{"formula": "Al2NP", "sg": "P3m1", "case": "-1.2% biaxial strain in the (10-10) plane", "xc": "DFT (PBEsol)", "unit-cell edge length c [angstrom]": 5.708, "mass per unit volume [g/cm3]": 2.788, "average nearest-neighbor distance [angstrom]": 2.012, "minimum first-shell coordination distance d_min of N [angstrom]": 1.887, "longest N–X distance (X = first-shell neighbor) [angstrom]": 2.064, "perpendicular strain ε⊥ along the (10-10) normal [%]": 1.018}
{"formula": "ZnCd3O4", "sg": "P-43m", "case": "-1% biaxial strain in the (001) plane", "xc": "DFT (PBE)", "mean atomic volume [Å3/atom]": 15.5}
{"formula": "rock salt NaBr", "case": "P = 2 GPa", "xc": "GLLB-SC", "theoretical smallest valence-to-conduction band gap at the same k-point [eV]": 7.944, "observed": "NaBr (NaCl structure, Fm-3m) at ambient pressure: band gap = 7.5 eV"}
{"formula": "SrTiO3", "sg": "P4mm", "xc": "DFT (PBE)", "mean atomic volume [Å3/atom]": 12.3, "observed": "SrTiO3 (Pm-3m): volume = 11.91 Å³/atom (diffraction)"}
{"formula": "CuAu-ordered GaP0.5As0.5", "case": "biaxially strained by -1% in the (100) plane", "xc": "GW (G0W0 from PBE)", "theoretical Eg [eV]": 1.60, "observed": "unstrained GaP0.5As0.5 (alloy, F-43m): band gap = 2.05 eV"}
{"formula": "RbCuAlN2", "sg": "P-4m2", "case": "biaxially strained by +0.5% in the (001) plane", "xc": "DFT (LDA)", "density of states N(E) averaged over approximately EF ± 0.2 eV [states/eV per atom]": 0.357, "spin polarization near EF [%]": 33.67, "largest local magnetic moment (spin contribution) [μ_B]": 0.319}
{"formula": "PbSi6C7", "sg": "R3m", "xc": "MACE-MPA-0 (machine-learned potential)", "remark": "without LO-TO splitting", "highest phonon wavenumber at q = 0 (without LO–TO splitting) [cm^-1]": 842}
{"formula": "La2TiCoO6", "sg": "Fm-3m", "xc": "WC", "density of states N(E) averaged over approximately EF ± 0.2 eV [states/eV per atom]": 0.237, "spin polarization near EF [%]": 98.21, "largest local magnetic moment (spin contribution) [μ_B]": 0.922, "observed": "La2TiCoO6 (P21/c): ordered moment = 2.88 μB (for Co, 1.5 K, neutron powder diffraction)"}
{"formula": "HgZnSSe", "sg": "P3m1", "xc": "Stillinger-Weber (force field)", "remark": "without LO-TO splitting", "highest phonon wavenumber at q = 0 (without LO–TO splitting) [cm^-1]": 409}
{"formula": "Pd2GaSb", "sg": "Pmn21", "xc": "DFT (PBEsol)", "mean atomic volume [Å3/atom]": 17.4}
{"formula": "W2Mo2S7Se", "sg": "Pm", "case": "biaxially strained by -1.6% in the (001) plane", "xc": "r²SCAN+D3(BJ)", "theoretical smallest valence-to-conduction band gap at the same k-point [eV]": 1.485}
{"formula": "GaBSb2", "sg": "C2/m", "xc": "DFT (PBE)", "remark": "doubtful", "average band velocity magnitude at EF [10⁵ m/s]": 9.752}
{"formula": "Ti3Sn", "sg": "Pm-3m", "xc": "DFT (PBE)", "density of states N(E) averaged over approximately EF ± 0.2 eV [states/eV per atom]": 1.423, "VRH shear modulus G [GPa]": 33.40, "modulus of elasticity (Hill average) [GPa]": 91.08, "stiffness matrix element C11 [GPa]": 119.4, "stiffness matrix element C12 [GPa]": 107.0, "stiffness matrix element C44 [GPa]": 84.01}
{"formula": "MgRuP2", "sg": "R3m", "xc": "DFT (PBE)", "mean atomic volume [Å3/atom]": 20.8}
{"formula": "TiS2", "case": "two-dimensional (2D) nanosheet", "xc": "SevenNet-0 (machine-learned potential)", "remark": "without LO-TO splitting", "highest phonon wavenumber at q = 0 (without LO–TO splitting) [cm^-1]": 359}
{"formula": "LiYInP2", "sg": "Pmmm", "xc": "PBEsol+SOC", "remark": "doubtful: it includes the strain energy of another functional's geometry", "ΔHf [eV/atom]": -0.69}